First-principles data

TiSn3O8 (C222) by DFT (r2SCAN) -> volume 13 Å³ per atom
Ba₂PtAu (Amm2), 3 GPa by DFT (r2SCAN) -> density of states within about 0.2 eV of the Fermi level 0.535 states/eV per atom, mean Fermi velocity 5.347 10⁵ m/s
Hf₂Al (P6̄2m) by SOGGA -> formation energy -0.2 eV per atom
ordered Ge₀.₃₇₅Si₀.₆₂₅ (R3m) by MACE-MPA-0 (machine-learned potential) -> formation energy 0.0 eV per atom
ScPd₄InGa₂ (P4/mmm) by MACE-MPA-0 (machine-learned potential) (remark: without LO-TO splitting) -> highest zone-center phonon frequency 216 cm⁻¹
TiSiO₄ (I4̄m2) by hybrid DFT (HSE06) -> calculated smallest direct gap 4.039 eV
Mg₂RuGa (P6₃/mmc) by DFT (r2SCAN) -> formation energy -0.2 eV per atom
Ba₄CaSc₃Sb₄ (I4̄2m) by DFT (r2SCAN) (remark: doubtful: the average over energy may be far from the value at the Fermi level itself, and can even change the other way) -> density of states within about 0.4 eV of the Fermi level 1.033 states/eV per atom
SrCu3Ag2 (P6/mmm) by vdW-DF-cx -> formation energy -0.1 eV per atom
NiPt₂Pd (P4/mmm) by r2SCAN+SOC -> density of states within about 0.2 eV of the Fermi level 0.846 states/eV per atom, largest spin moment on one atom 1.016 μB, largest orbital moment on one atom, in size 0.067 μB
Ca₃N₂ (P3̄m1), ε_biax = +1.2% in the (101̄0) plane by AM05 -> calculated band gap 1.7 eV [lab value: unstrained Ca3N2 (α, anti-bixbyite, Ia-3): band gap 1.55 eV]
CaScRh2 (P4/mmm) by DFT (PBEsol) -> shear modulus (Hill average) 43.60 GPa, Young's modulus (Hill average) 114.8 GPa, elastic constant C11 172.6 GPa, elastic constant C12 72.69 GPa, elastic constant C13 73.68 GPa, elastic constant C33 152.8 GPa
Rb₂AgAlCl₆ (Fm3̄m) by DFT (r2SCAN) -> volume 26 Å³ per atom
In₃Ga₃P₄Sb₂ (P3m1) by DFT (r2SCAN) (remark: without LO-TO splitting) -> highest zone-center phonon frequency 361 cm⁻¹
Au2MgSiTe4 (I-4) by WC -> formation energy 0.0 eV per atom
LiZrRuSb (F4̄3m) by DFT (PBEsol) -> static dielectric constant 34
CsIn₃Br₄ (Cmmm) by DFT (PBEsol) -> formation energy -1.0 eV per atom
La₂PtAl₃ (R3̄m) by DFT (r2SCAN) -> formation energy -0.8 eV per atom
Li₅Se (P6̄2m), using the Ag₅Se cell parameters by DFT (PBEsol) -> resistivity times mean free path, ρλ (along c) 19.74 10⁻¹⁶ Ω m²
Zr₅Mo (C2/m), ε_biax = -1.2% in the (001) plane by DFT (r2SCAN) -> calculated band gap 0.0 eV
Mo₂Fe (P3̄m1), 2.5 GPa by DFT (r2SCAN) -> density of states within about 0.2 eV of the Fermi level 0.668 states/eV per atom, spin polarisation near the Fermi level 15.46 %, largest spin moment on one atom 2.651 μB
WPd₂Ag (P4/mmm), under biaxial strain of +1.5% in the (001) plane, other dimensions fixed by MACE-MPA-0 (machine-learned potential) (remark: without LO-TO splitting) -> highest zone-center phonon frequency 160 cm⁻¹
Zr₂TiSe₃Te₃ (P3m1) by r2SCAN+rVV10 -> volume 27 Å³ per atom
Pr₂Zn₂Al₄SiGe (Amm2) by PET-OMat-S (machine-learned potential) -> lowest optical phonon at the zone centre (negative if imaginary) 79.80 cm⁻¹
Heusler FeCo₂Ge, +1.6% uniaxial deformation along [111] by DFT (PBEsol) -> net magnetic moment 1.4 μB per atom [lab value: unstrained FeCo2Ge (Fm-3m): net moment 1.44 μB/atom]
VCrNi₈ (P4/m) by MACE-MPA-0 (machine-learned potential) (remark: without LO-TO splitting) -> highest zone-center phonon frequency 247 cm⁻¹
CaEu₂La₃Zn₃In₃ (Imm2) by PET-OMat-S (machine-learned potential) -> shear modulus (Hill average) 18.27 GPa, Young's modulus (Hill average) 47.26 GPa, highest zone-centre vibration of the computed cell 158.3 cm⁻¹, energy of mixing from CaLaZnIn and EuLaZnIn in the F-43m structure 3.690 meV/atom, Poisson's ratio (Hill average) 0.293, longitudinal speed of sound in a polycrystal 3.165 km/s
Mn₂RhB₂ (Cmmm) by mBEEF -> density of states within about 0.2 eV of the Fermi level 0.375 states/eV per atom, spin polarisation near the Fermi level 25.11 %, largest spin moment on one atom 3.172 μB
TiMoCAs (P6̄m2) by DFT (r2SCAN) -> resistivity at 300 K 59 μΩ cm
PNO (P32) by r2SCAN+D3(BJ) -> calculated band gap 6.2 eV
Y2Sc2Se3S (Pm), -3% biaxial strain in the (001) plane by mBEEF -> volume 21 Å³ per atom
Ga₂Al₃As₃Sb₂ (Imm2) by DFT (r2SCAN) -> mean electron effective mass 0.13 electron masses